tetragonal FeTe (space group P4/nmm); rev-vdW-DF2; volume: 21 Å³/atom [expt.: FeTe (P63/mmc): volume = 17.67 Å³/atom (diffraction)]
ZrTiCo2Sb2 (space group P-4m2); r2SCAN+rVV10; hole mass (harmonic mean over directions): 1.112 m_e
scandium orthoniobate (space group Cmmm), +1.2% shear strain between [100] and [001]; HSEsol; theoretical smallest direct gap: 3.596 eV [expt.: unstrained ScNbO4 (monoclinic wolframite-type, P2/c): band gap = 4.8 eV (powder, UV-vis diffuse reflectance)]
Lu4AlNbO10 (space group Cc), +4.5% biaxial strain in the (001) plane, other dimensions held; PBE (remark: doubtful); energy relative to the unstrained cell: 26.30 meV/atom
dicalcium germanide (space group Pnma), -1% biaxial strain in the (001) plane; PBEsol; theoretical band gap: 0.2 eV
delta-niobium(III) nitride; PBE; density of states within about 0.2 eV of the Fermi level: 0.455 states/eV per atom; mean Fermi velocity: 8.640 10⁵ m/s; shear modulus (Hill average): 124.3 GPa; Young's modulus (Hill average): 328.9 GPa; elastic constant C11: 646.1 GPa; elastic constant C12: 141.5 GPa [expt.: shear modulus = 165 GPa (Voigt average of elastic constants measured by neutron scattering), Young's modulus = 360 GPa (cubic, 298 K), C11 = 608 GPa (295 K, neutron scattering), C12 = 134 GPa (295 K, neutron scattering)]
RhPtCu6 (space group P-6m2); MACE-MPA-0 (machine-learned potential); shear modulus (Hill average): 47.53 GPa; Young's modulus (Hill average): 129.2 GPa; elastic constant C11: 222.7 GPa; elastic constant C12: 139.9 GPa; elastic constant C13: 96.28 GPa; elastic constant C33: 262.9 GPa
NiCoAl (space group F-43m); PW91; density of states within about 0.2 eV of the Fermi level: 1.562 states/eV per atom; mean Fermi velocity: 1.672 10⁵ m/s; spin polarisation near the Fermi level: -65.56 %; largest spin moment on one atom: 0.736 μB
InAl5N3As3 (space group P3m1), at 8 GPa; PBE; theoretical band gap: 0.0 eV
rutile tin(IV) oxide (space group P42/mnm); mBJ; hole mass (harmonic mean over directions): 1.730 m_e
HfZr2S6 (space group P-3m1); LDA; volume: 18 Å³/atom
PbSi9 (space group I-4m2); vdW-DF-cx (remark: doubtful: it includes the strain energy of another functional's geometry); formation energy: 0.2 eV/atom
Ga2O2Se (space group I4/mmm); MACE-MPA-0 (machine-learned potential) (remark: doubtful: the cell is unstable against strain in DFT); elastic constant C11: 185.4 GPa; elastic constant C12: 143.4 GPa; elastic constant C13: -3.68 GPa; elastic constant C33: 96.24 GPa; elastic constant C44: -40.60 GPa
SnCuPF (space group P4/mmm); LDA; theoretical band gap: 0.0 eV
ruthenium tetraoxide (space group C2/c), +0.75% biaxial strain in the (100) plane; rev-vdW-DF2; energy relative to the unstrained cell: -0.127 meV/atom; mean in-plane stress, positive in tension: 0.171 GPa
Mg5Zn3Se6Te2 (space group P1), P1 order with 54% unlike pairs; LDA; volume: 25 Å³/atom